Q: What does r²SCAN give for double perovskite Ba2O6ReY?
A: The formation energy is -2.93 eV per atom.

Q: What does r²SCAN+rVV10 give for the (113) surface of SbTe3 in P4/mmm?
A: The surface energy is 0.33 J/m².

Q: What does r²SCAN, intrinsic part, bands filled at 300 K give for Zr5Si3B in P63/mcm?
A: The spin Hall conductivity in r2SCAN with the spin along its own flow is 99 ħ/e S/cm and the spin Hall conductivity in r2SCAN is -179 ħ/e S/cm.

Task: estimate the r²SCAN result for Ba4GaO in P21/m.
Answer: formation energy -1.06 eV per atom

Task: estimate the G0W0 with the Bethe-Salpeter equation (from r²SCAN) result for pyrite-type MgSe2 (remark: estimated for the indirect exciton, with the direct one at 3.14 eV).
Answer: calculated optical gap by G0W0 and the Bethe-Salpeter equation 2.96 eV

Q: What does r²SCAN give for CNiZr3 in Cmcm?
A: The plasma energy in r2SCAN is 2.81 eV, the resistivity at 300 K of a square wire 8 nm wide in r2SCAN is 47.1 μΩ cm, the phonon-limited resistivity at 77 K by Ziman's formula in r2SCAN is 6.25 μΩ cm, the Drude lifetime of the electrons at 300 K in r2SCAN is 13.5 fs, the rise of the phonon-limited resistivity with temperature at 300 K is 0.383 % per K and the ratio of the highest to the lowest resistivity by direction in r2SCAN is 2.26.

Q: What does HSE06 give for delafossite copper scandium oxide in R-3m?
A: The calculated least direct gap is 3.65 eV.
Measurements on CuScO2 (R-3m) find an optical gap of 3.88 eV (3-layer polytype, powder, UV-vis absorption spectra).

Task: estimate the Meep, on r²SCAN result for hcp Pd in P63/mmc.
Answer: wire-grid extinction ratio at 248 nm 18.9 dB and wire-grid transmittance at 248 nm 44 %

Q: What does PBEsol give for Cr3Si-type Mo3Sn?
A: The shear modulus is 112 GPa and the Young's modulus is 289 GPa.

Q: What does vdW-DF3-opt2 give for Mg2In2SeS4 in P-3m1?
A: The net magnetic moment is 0.00 μB per atom.

Q: What does r²SCAN give for the (211) surface of B2 PdAl in Pm-3m?
A: The work function is 4.65 eV.

Task: estimate the HSE06 result for O8SnTi3 in P2/m.
Answer: calculated band gap 3.50 eV

Q: What does r²SCAN give for CuInMgTe3 in C2221?
A: The static dielectric constant is 10.9.

Task: estimate the QSGW with the vertex result for molybdenum ditelluride in R3m.
Answer: band gap by QSGW with the vertex 0.82 eV and least direct gap by QSGW with the vertex 1.44 eV
Experiment gives MoTe2 (P63/mmc) a smallest direct gap of 1.06 eV (roughly, as the A exciton's energy, at an unstated temperature, by spectroscopic ellipsometry, on exfoliated multilayer flakes). Experiment gives MoTe2 (phase not stated) a band gap of 1.0 eV (approximate).

Q: What does r²SCAN+rVV10 give for Ge4Ni4Sc3(001) surface in Immm (no spin)?
A: The surface energy is 1.80 J/m².

Task: estimate the MPB, on r²SCAN with the gap of HSE06 result for Ca2HfO4 in Pbam.
Answer: shortest wavelength at which a waveguide's dispersion is anomalous 576 nm